rhombohedral B4C [R-3m] by HSE06 → high-frequency dielectric constant 7.23
rhodochrosite (manganous carbonate) [#167], DFT+U geometry obtained with the r2SCAN functional by RPA (remark: Reuss's bound; only a stand-in for this quantity) → bulk modulus B 110 GPa; vs lab value: bulk modulus = 107 GPa (calcite structure, powder, 300 K, high-pressure energy-dispersive XRD)